First-principles data

WC gives Bi1 Hg3 I3 (Pm, monoclinic) (-4.5% [010] uniaxial strain) a volume of 38.5 A^3/atom.

r²SCAN predicts that Ir5 Pd2 Rh1 Zr8 (Cm, monoclinic) has a volume of 18.5 A^3/atom.

WC gives Ag1 In1 Pd1 Pt1 (Pmmm, orthorhombic) a D(E) averaged from about 0.2 eV below to about 0.2 eV above EF of 0.208 states/eV per atom.

SG4 gives MoPtB2 (Pnma) (on the lattice of MoNiB2) a D(E) averaged from about 0.4 eV below to about 0.4 eV above EF of 0.238 states/eV per atom.

r²SCAN gives orthorhombic CaVO₃ (at 2 gigapascals) a cell length a of 5.340 Å, a b-axis lattice constant of 7.499 Å, a cell parameter along the c axis of 5.298 Å, a mass per unit volume of 4.352 g cm⁻³, a mean nearest-neighbour distance of 1.999 Å and a shortest center-to-vertex distance in the Ca coordination polyhedron of 2.358 Å. As measured, CaVO3 (Pnma) has b = 7.521 Å (on the paper's own axes). As measured, CaVO3 (perovskite type, Pnma) at ambient pressure has a density of 4.291 g/cm³ (X-ray cell volume).

vdW-DF2 predicts that Fe4Sb5O13 (P-1) (on the lattice of Fe4As5O13) has a magnetic moment per atom of 0.86 μ_B/atom.

GGA-PBEsol gives Al2 In1 P3 (Imm2, orthorhombic) a compression modulus of 80 GPa.

PET-OMat-S (machine-learned potential) predicts that Co1 Fe6 Si7 (P4/mmm, tetragonal) has an elastic stiffness coefficient c44 of 112.1 GPa, a Poisson's ratio νH in the Hill approximation of 0.295, a polycrystalline longitudinal sound velocity of 7.506 km s⁻¹, a transverse sound velocity vt of the polycrystalline aggregate of 4.046 km s⁻¹ and a θD from elastic constants of 613.8 K.

PBE0 predicts that Al1 K1 S1 Se1 (P1̄, triclinic) (P1̄ configuration, 71% heteroatomic pairs) has a calculated E_gap of 4.77 eV.

r²SCAN gives Ba4Au2BiP (Pmmm) an E_f of -1.04 eV per atom.

HSE predicts that Cu7 La3 Pd2 (R3̄m, rhombohedral) has an E_f of -0.30 eV per atom.

rSCAN predicts that Te4 Ti3 (C2/m, monoclinic) (at 4.5 gigapascals) has a calculated E_gap of 0.00 eV.